AgAlRuTi (space group F-43m) | PBE | density: 7.682 g/cm³ | mean distance to the nearest neighbour: 2.711 Å | lattice constant a: 6.261 Å | mean distance from the Ti site to its 8 nearest neighbours: 2.711 Å
TaSbO5 (space group I4mm) | r2SCAN | theoretical band gap: 2.48 eV
Cs2F12Zn3Zr (space group R-3m), +1.2% biaxial strain parallel to (0001) | r2SCAN | lattice constant a: 7.486 Å | density: 4.187 g/cm³ | mean distance to the nearest neighbour: 2.125 Å | shortest distance from Zn to its first shell of neighbours: 1.990 Å | strain normal to the (0001) plane: -0.972 %
AlMoRu2 (space group Fm-3m) | PBE | elastic constant C44: 109.5 GPa | Poisson's ratio (Hill average): 0.342 | longitudinal speed of sound in a polycrystal: 6.145 km/s | transverse speed of sound in a polycrystal: 3.009 km/s | elastic Debye temperature: 414.6 K
BaF6Te (space group Fdd2) | PBEsol | theoretical smallest direct gap: 5.156 eV
Al2BaHfO6 (space group R32) | MACE-MPA-0 (machine-learned potential) | lowest optical phonon at the zone centre (negative if imaginary): -230.4 cm⁻¹
Bi2O2Se (space group I4/mmm), -1.6% [001] uniaxial strain | PBEsol+D3(BJ) | lowest optical phonon at the zone centre (negative if imaginary): 77.12 cm⁻¹
cubic Li2S | PBE (remark: without LO-TO splitting) | top optical phonon: 374 cm⁻¹ [measured: highest zone-centre phonon = 373 cm⁻¹ (powder, Raman spectroscopy)]
Ni2P2Sr (space group Immm) | PBE | largest spin moment on one atom: 0.000 μB
GeBi2Sb2Te7 (space group P-3m1) | HSE06 (remark: doubtful: the step to a band edge, which was taken from another method's bands, may not hold here) | theoretical band gap: 0.54 eV
Se2Te2VZr, 2D slab, biaxial strain ε∥ = +1.6% | PW91 (remark: doubtful) | work function: 4.91 eV
CaO6PbTi2 (space group P4/mmm), external pressure of 1.5 GPa | PBEsol | volume: 11.6 Å³ per atom
Na6GeO (space group P-6m2) | SevenNet-l3i5 (machine-learned potential) (remark: without LO-TO splitting) | top optical phonon: 262 cm⁻¹
CuLi2O2 (space group C2/m) | LDA | energy of formation: -1.52 eV per atom [measured: CuLi2O2 (Immm): formation enthalpy = -778.2 kJ/mol (powder, 298 K, oxide melt drop solution calorimetry)]
ordered In0.75Ga0.25Se (space group P3m1) | PBE+D3(BJ) | theoretical smallest direct gap: 0.324 eV
GaSTeTl (space group Fmmm), external pressure of 1 GPa | LDA | density of states within about 0.2 eV of the Fermi level: 0.241 states/eV per atom
AgScSe2 (space group I41/amd) | PBE | energy of formation: -1.03 eV per atom
AlP2Sb (space group R3m) | PBEsol | lowest optical phonon at the zone centre (negative if imaginary): 50.42 cm⁻¹
BiLuO6Ti2 (space group P4/mmm) | PET-OMat-S (machine-learned potential) | volume: 12.1 Å³ per atom
Hf3Zr3O2 (space group C2), -2% biaxial strain in the (001) plane | PBE | theoretical band gap: 0.00 eV
Pd2InSb (space group Pmma) | PBE | volume: 20.8 Å³ per atom
SnCSi2O8 (space group C2), at 2 GPa | PBE0@PBE | theoretical smallest direct gap: 5.542 eV
ordered Mg0.5Zn0.5O (space group P-4m2), external pressure of 8 GPa | PBEsol | static permittivity: 6.8
MoN2Zr (space group P-3m1), external pressure of 5 GPa | PBEsol (remark: doubtful) | density of states within about 0.2 eV of the Fermi level: 0.314 states/eV per atom